First-principles data

| compound | space group | case | theory | remark | result | observed |
|---|---|---|---|---|---|---|
| delafossite CrPdO₂ | - | - | r²SCAN | - | C33 544 GPa; C44 47.9 GPa; C66 75.0 GPa | - |
| CsInCl3 | I4/m | - | r²SCAN | - | enthalpy of formation -1.73 eV atom⁻¹ | - |
| zinc-blende ZnSe | F-43m | - | r²SCAN+rVV10 | - | polycrystalline shear modulus G 29.8 GPa; E_iso 78.0 GPa; polycrystalline Poisson's ratio ν 0.309; C11 92.2 GPa; C12 55.8 GPa; C13 55.8 GPa | shear modulus = 29.1 GPa, Young's modulus = 70.3 GPa (polycrystal, CVD), Poisson's ratio = 0.28 (polycrystal, CVD), C11 = 81 GPa (298 K), C12 = 48.8 GPa (cubic, 293 K) |
| Li₂WO₆Te | P2₁/c | on the r2SCAN structure | G₀W₀@PBE | - | calculated minimum vertical gap between the valence and conduction bands 5.57 eV | - |
| marcasite-type OsP₂ | - | on the r2SCAN structure | an optimally tuned hybrid with spin-orbit coupling | - | calculated energy band gap 1.06 eV | band gap = 1.13 eV (powder, 298 K, diffuse reflectance) |
| ZnBaP₂O₇ | P1̄ | - | PBE+D3 | - | unit cell dimension a 5.342 Å; lattice parameter b 7.342 Å; unit cell dimension c 7.600 Å; α 102.60 degrees; ∠(a, c) 92.56 degrees; γ 94.04 degrees | - |
| zinc-blende GaSb | F-43m | - | r²SCAN | - | volume per atom 28.8 Å3/atom | - |
| CuPbAsS₃ | Pmn2₁ | - | PBE+D3 | of the electrons alone, at long wavelengths | refractive index (RI) 3.22; birefringence Δn 0.121 | - |
| iridarsenite (IrAs₂) | - | - | PBE0 | - | enthalpy of formation -0.67 eV atom⁻¹ | - |
| β-FeB | - | - | PBE0 | - | unit cell dimension a 5.640 Å; lattice parameter b 2.963 Å; unit cell dimension c 4.226 Å | a = 5.493 Å (polycrystal, XRD, on the paper's own axes) |
| alpha-Ti | - | - | B3LYP | - | volume per atom 17.4 Å3/atom | volume = 17.66 Å³/atom (diffraction) |
| B2 FeTi | - | - | PBE+D3 | - | volume per atom 12.4 Å3/atom | volume = 13.18 Å³/atom (diffraction) |
| RbC8 | Fddd | - | vdW-DF-cx | - | sound velocity, longitudinal 8.83 km s⁻¹; vT 5.28 km s⁻¹; ΘD 356 K | Debye temperature = 361.9 K (calorimetric, low-temperature calorimetry) |
| Mn2O3 | Pbca | - | LAK | - | spin magnetic moment of Mn 3.38 Bohr magnetons | ordered moment = 4.2 μB (for Mn, 2 K, neutron powder diffraction) |
| AlCuTe₂ | I4̄2d | on the r2SCAN+rVV10 structure | r²SCAN0 | - | calculated minimum vertical gap between the valence and conduction bands 3.14 eV | band gap = 2.06 eV (chalcopyrite, 300 K) |
| baddeleyite (ZrO₂) | - | - | SCAN | - | compression modulus 188 GPa | bulk modulus = 210 GPa (ZrO2 type, 7-coordinated) |
| CdTmCsTe₃ | Cmcm | on the r2SCAN+rVV10 structure | PBEsol-1/2 | 4f levels left out | calculated minimum vertical gap between the valence and conduction bands 2.69 eV | band gap = 2.01 eV (orthorhombic) |
| NaSi₃BO₈ | P1̄ | - | revPBE+D3 | - | polycrystalline shear modulus G 47.4 GPa; E_iso 116 GPa; polycrystalline Poisson's ratio ν 0.229; C11 214 GPa; C12 10.8 GPa; C13 47.0 GPa | - |
| CsSbSe₂ | P2₁/c | on the r2SCAN+rVV10 structure | QSGW | - | calculated energy band gap 2.75 eV | - |
| CrYO₄ | I4₁/amd | - | r²SCAN | - | enthalpy of formation -2.84 eV atom⁻¹ | - |
| MoOCl₂ | C2/m | - | DFT-LDA | - | spin magnetic moment of Mo 0.00 Bohr magnetons | - |
| B20 MnSi | - | - | B3LYP | - | calculated energy band gap 0.00 eV | band gap = 0 eV (a metal, no gap) |
| β-SiC | - | - | PBE0 | of the electrons alone, at long wavelengths | refractive index (RI) 2.50; birefringence Δn 0.000 | refractive index = 2.7 (3C, zincblende, 298 K); SiC (phase not stated): size of the birefringence = 0.043 (visible) |
| SnMn₃ | P6₃/mmc | - | revPBE+D3 | - | compression modulus 126 GPa | bulk modulus = 64.5 GPa (hexagonal kagome, antiferromagnetic, single crystal, 300 K, resonant ultrasound spectroscopy) |